Sr2Sn(OH)8 (P21/c): calculated and measured properties

### Volume
| source | value | notes |
|---|---|---|
| DFT (r2SCAN) | 9.82 Å³/atom | calculated |
| r²SCAN+rVV10 | 9.64 Å³/atom | calculated |
| hybrid DFT (HSE06) | 9.94 Å³/atom | calculated |
| experiment | 9.86 Å³/atom | diffraction |